{"compound": "ordered Sn0.5Ge0.25Si0.25", "space_group": "R3m", "system": "biaxially strained by +1.2% in the (0001) plane", "method": "PBE0", "calculated minimum direct energy gap [eV]": 0.424}
{"compound": "Sr3ZrTi2O9", "space_group": "P-3m1", "method": "DFT (PBEsol)", "lattice constant a [angstrom]": 5.613, "c [angstrom]": 6.895, "mass density [g/cm3]": 5.242, "average nearest-neighbour interatomic distance [angstrom]": 2.119, "min. Zr–1NN distance [angstrom]": 2.054, "longest Zr–X distance (X = first-shell neighbor) [angstrom]": 2.054}
{"compound": "ZrSi6C7", "space_group": "R3m", "method": "DFT (PBEsol)", "remark": "doubtful: it includes the strain energy of another functional's geometry", "heat of formation [eV atom⁻¹]": -0.15}
{"compound": "CoNi2Cu", "space_group": "P2/m", "system": "biaxially strained by -1.2% in the (010) plane", "method": "DFT (PBEsol)", "cell volume per atom [Å³/atom]": 10.4}
{"compound": "CuInSn2P4", "space_group": "I-4", "method": "SCAN", "me* [m0]": 0.04}
{"compound": "Zn2SSe", "space_group": "P3m1", "system": "+4.5% uniaxial strain along [11-20], other dimensions held", "method": "DFT (PBE)", "calculated minimum direct energy gap [eV]": 1.197}
{"compound": "ZnCdSn2O6", "space_group": "R3", "system": "+2.4% uniaxial strain along [0001]", "method": "PET-MAD-S 1.6+D3(BJ) (machine-learned potential)", "strain energy Es [meV atom⁻¹]": 3.276, "stress along the uniaxial loading direction (positive for tension) [GPa]": 3.610}
{"compound": "TiMoN2", "space_group": "P-3m1", "method": "DFT (PBE)", "Fermi-surface average of vF [10⁵ m/s]": 3.710}
{"compound": "γ-TiCu", "space_group": "P4/nmm", "method": "SevenNet-0 (machine-learned potential)", "heat of formation [eV atom⁻¹]": -0.17, "measured": "formation enthalpy -19.2 kJ/mol (powder, high-temperature calorimetry)"}
{"compound": "Hf2Cr3Ir", "space_group": "P63/mmc", "method": "DFT (PBE)", "cell volume per atom [Å³/atom]": 15.2}
{"compound": "Cr2AlSn2", "space_group": "Cmce", "method": "DFT (PBE)", "heat of formation [eV atom⁻¹]": 0.12}
{"compound": "K4CuAlF8", "space_group": "C2/m", "system": "biaxially strained by -2% in the (001) plane", "method": "DFT (PBEsol)", "strain energy Es [meV atom⁻¹]": 4.382, "⟨σ∥⟩ (tension positive) [GPa]": -1.977}